Computed values

In the lab, unstrained ZnTe (F-43m) shows a band gap of 2.26 eV (298 K). With r²SCAN, we obtain for ZnTe in F-43m (+4.5% shear strain between [001] and [110]) a calculated band gap of 1.62 eV.
In experiments on PbBr2 (Pnma), the band gap is 4.1 eV (8 K, two-photon excitation spectroscopy). With TPSS, we obtain for orthorhombic PbBr₂ a calculated smallest direct gap of 3.382 eV.
Calculations on Sr3Ca3Co2CuAl3 in Cm with PBEsol+DMFT yield a largest lasting moment of a d shell in the paramagnet of 0.192 μB, a largest instantaneous moment of a d shell of 1.362 μB and a mass enhancement of the quasiparticles of 1.133.
With rVV10, we obtain for hafnium zirconium titanium telluride (HfZrTiTe₆) in P3m1, no. 156 an elastic constant C33 of 44.57 GPa, an elastic constant C44 of 15.08 GPa and a Poisson's ratio (Hill average) of 0.241.